Ga2InP2As (Imm2) by HSE06@PBE -> calculated band gap 1.51 eV
monoclinic CoAs2, (010) facet, d_slab = 5.8 Å by PBEsol -> electron affinity 4.69 eV
TaW3Se8 (P-6m2), neutral Se vacancy (V_{Se}) (site 2 of 4), 36-atom simulation cell, with respect to the elemental phases by rev-vdW-DF2 (remark: doubtful: it includes the strain energy of another functional's geometry) -> formation energy 3.10 eV
Cr2CGe MAX phase by LDA -> density of states within about 0.4 eV of the Fermi level 0.987 states/eV per atom
rutile TiO2 (P42/mnm) by HSE06 -> calculated band gap 3.38 eV [measured: band gap 3.0 eV (rutile, bulk)]
cubic antiperovskite Ca3PbO by PBEsol -> density 5.140 g/cm³, mean distance to the nearest neighbour 2.602 Å, lattice constant a 4.805 Å, mean distance from Ca to its 2 nearest neighbours 2.403 Å [measured: a = 4.847 Å (diffraction)]
ordered Cd0.5Mg0.5S (P3m1), (11-20) facet, d_slab = 8.2 Å by LDA (remark: doubtful: it includes the strain energy of another functional's geometry) -> surface energy 0.64 J/m2
NiCuAl3 (P3m1) by LDA (remark: doubtful: it includes the strain energy of another functional's geometry) -> formation energy -0.45 eV/atom
chalcopyrite CuInSe2, (110) facet, d_slab = 8.2 Å by HSE06 -> calculated smallest direct gap 1.586 eV [measured: bulk CuInSe2 (chalcopyrite, I-42d): band gap 0.98 eV]
TaMo3N4 (P-6m2), neutral Mo on the Ta site (Mo_{Ta}), periodic cell with 32 atoms by PBEsol -> density of states within about 0.4 eV of the Fermi level 0.364 states/eV per atom
In3Ga3S2Se4 (Cm), nanosheet, 1-layer slab by HSE06@PBE (remark: doubtful) -> ionization potential 6.40 eV
ordered Zr0.2Ti0.8N (R-3m), B at the N position (B_{N}) (site 1 of 3), x_B = 20% by r2SCAN -> density of states within about 0.4 eV of the Fermi level 0.349 states/eV per atom
CuPt-ordered InAs0.5Sb0.5 (R3m), (11-20) facet, d_slab = 4.5 Å by PBEsol -> surface energy 0.39 J/m2
Hf2InC MAX phase (P63/mmc) by PBEsol -> density of states within about 0.4 eV of the Fermi level 0.282 states/eV per atom
NiAs-type IrSn (P63/mmc), (11-20) facet, d_slab = 8.1 Å by PBE -> surface energy 1.40 J/m2
Ti2TaAlC2 (P63mc), Nb at the Ta position (Nb_{Ta}), x_Nb = 16.7% by PBE -> density of states within about 0.4 eV of the Fermi level 0.321 states/eV per atom
Zn2Al3 (P-1) by PBE -> calculated band gap 0.00 eV
ordered Mg0.6Zn0.4O (R-3m), Cu at the Mg position (Cu_{Mg}) (site 2 of 2), 1 out of 12 by MACE-MPA-0 (machine-learned potential) -> substitution energy 4.78 eV
Pt3SSe5 (P31m) by LDA -> calculated band gap 0.00 eV
Hg2SeTe (R3m), (11-20) surface, 9.0 Å film by PBEsol -> electron affinity 4.51 eV
ordered Ge0.75Sn0.125Si0.125 (Pm) by RPBE -> calculated band gap 0.00 eV
LaVN2F2 (Imma) by PBEsol (remark: doubtful) -> hole mass (harmonic mean over directions) 1.319 m_e
ordered Mg0.2Zn0.8Te (R3m), (11-20) facet, d_slab = 8.7 Å by WC (remark: doubtful: it includes the strain energy of another functional's geometry) -> surface energy 0.34 J/m2
RuIrNiSi6 (Imm2), (100) facet, d_slab = 7.8 Å by PBEsol -> work function 4.87 eV
BaCuF4 (Cmc21), (010) facet, d_slab = 7.1 Å by PBEsol (remark: doubtful) -> largest spin moment on one atom 0.553 μB
Al3BP4 (Cm), neutral B vacancy, 32-atom cell, from the pure elements by PBE+D3(BJ) (remark: doubtful: it includes the strain energy of another functional's geometry) -> formation energy 1.84 eV
Ge2N2O (Cmc21), (010) facet, d_slab = 5.8 Å by PBE -> ionization potential 6.40 eV
orthorhombic FeS2, Sb at the S position (Sb_{S}), 1 out of 16 by PBE -> lattice constant a 4.531 Å, lattice constant b 5.483 Å, lattice constant c 3.400 Å, mean distance from the doped site to its 4 nearest neighbours 2.437 Å, change in volume per atom 3.764 %
SiGeN2O (P21) by WC -> calculated widest gap near the Fermi level 3.615 eV, calculated gap between filled and empty levels 3.615 eV
ordered WTe1.5S0.5 (Cm), nanosheet, 2-layer slab by rev-vdW-DF2 (remark: doubtful) -> electron affinity 3.95 eV
alpha-Ga by WC -> density of states within about 0.4 eV of the Fermi level 0.247 states/eV per atom
TiIrSi2 (Pmc21), (010) facet, d_slab = 9.3 Å by PBEsol -> mean distance to the nearest neighbour 2.390 Å, distance between the film's outermost nuclei 8.771 Å, shortest distance between two atoms 2.303 Å